First-principles data

GePt$_6$Si$_2$ in #157 ((0001) in-plane biaxial strain of +0.75%) was studied in GGA-PBEsol, where its lattice parameter a equals 6.647 Å.
Within r²SCAN, AlAsIn$_7$N$_7$ in #6 is found to have an electronic density of states near the Fermi level (within about 0.4 eV) of 0.052 states/eV per atom.
AlBBaF$_2$O$_3$ in #190 (ε$_{biax}$ = -1.5% in the (0001) plane, all other strains zero) was studied in GGA-PBEsol, where its mean nearest-neighbour (NN) spacing equals 1.724 Å, its minimum distance from O to its nearest neighbors equals 1.373 Å and its longest O–neighbour distance in the first coordination sphere equals 1.373 Å.
Co$_3$Zn$_2$O$_8$ (cobalt zinc oxide) in #186 (ε$_{biax}$ = +1% in the (0001) plane, all other strains zero) was studied in GGA-PBEsol, where its net magnetic moment μ equals 0.23 μ_B/atom.
bct Sn in #139 was studied in SevenNet-l3i5 (machine-learned potential) (remark: doubtful: it relaxed to a cell whose proportions differ from the given one's by over 8%), where its cell volume per atom equals 28.0 A^3/atom. Experimentally, Sn (I4/mmm) has a volume of 29.51 Å³/atom (diffraction).
HfTiO$_4$ (hafnium titanium oxide) in #12 ((001) in-plane biaxial strain of +1.6%) was studied in GGA-PBEsol, where its electron band mass equals 0.83 m0.
Within r²SCAN+rVV10, Ta$_2$NbC$_3$ (tantalum niobium carbide) in #187 is found to have an electronic density of states near the Fermi level (within about 0.2 eV) of 0.797 states/eV per atom.
Ti$_4$Ni$_3$P$_8$ (titanium nickel phosphide) in #115 ((001) in-plane biaxial strain of -2.4%) was studied in AM05, where its calculated E$_g$ equals 0.00 eV.